Simulation summary

Formula & Space group & Method & Formation energy [eV per atom] & experimental value \\
\hline
rock salt hafnium mononitride & No. 225 & r²SCAN & -1.99 & formation enthalpy -373.6 kJ/mol (298 K, Kubaschewski thermochemical tables) \\
orthorhombic MoTiS$_4$ & No. 65 & PBE & -0.89 & - \\